Computed values

DFT (PBEsol) run on TaMo5 (space group P2/m), ε_[100] = +2%, uniaxial (remark: doubtful: it relaxed to a cell whose proportions differ from the given one's by over 8%) finished: D(E) averaged from about 0.2 eV below to about 0.2 eV above E_F = 0.508 states/eV per atom, total energy per atom referenced to zero strain = 5.570 meV per atom, uniaxial tensile stress (negative in compression) = 5.559 GPa
DFT (PBEsol) run on MoAs2 (space group Cmc21) finished: volume = 17 Å^3/atom; vs measured: MoAs2 (C2): volume 16.77 Å³/atom (diffraction)
DFT (r2SCAN) run on Ti3NbPd8 (space group Immm) finished: average distance d_avg from Ti to the 10 nearest atoms = 2.737 Å
hybrid DFT (HSE06) run on AuPbAs (space group P3m1) finished: calculated energy gap = 0.0 eV
hybrid DFT (HSE06) run on Zr2N2O (space group I4/mmm), (001)-plane biaxial strain: +0.8% finished: calculated energy gap = 2.6 eV
PET-OMAD-S (machine-learned potential) run on TaMoRhPt (space group Pmmm) finished: formation enthalpy = -0.5 eV atom⁻¹
PBEsol+DMFT run on Ba3CaFe2O9 (space group P-3m1) finished: maximum PM-phase persistent d-shell moment = 2.882 Bohr magnetons, maximum short-time (τ = 0) d-shell moment = 3.147 Bohr magnetons
TM run on Mg3ZnO4 (space group P4/mmm) finished: volume = 9 Å^3/atom
DFT (PBEsol) run on MgHfZnGa (space group Pmmm) (remark: without LO-TO splitting) finished: top zone-centre optical mode = 297 cm^-1
DFT (PBEsol) run on BeZn4Te5 (space group I-4m2) finished: volume = 27 Å^3/atom
PET-OMat-S (machine-learned potential) run on Y3InN (space group Pm-3m) finished: formation enthalpy = -1.1 eV atom⁻¹
DFT (PBEsol) run on Ga2InAsSb2 (space group Imm2), ε_[001] = +4.5%, uniaxial (remark: without LO-TO splitting) finished: top zone-centre optical mode = 222 cm^-1
hybrid DFT (HSE06) run on IrCu (space group I41/amd), with the lattice vectors of IrRh finished: D(E) averaged from about 0.2 eV below to about 0.2 eV above E_F = 0.564 states/eV per atom, mean Fermi speed = 3.695 10⁵ m/s
DFT-LDA run on Ti3Se (space group R-3c) (remark: without LO-TO splitting) finished: top zone-centre optical mode = 377 cm^-1
DFT-LDA run on Sr2AlVO6 (space group Fm-3m) finished: formation enthalpy = -3.3 eV atom⁻¹
DFT (PBEsol) run on MgAg2GeS4 (space group I-42m) finished: θ_D from the mean sound velocity = 242.9 K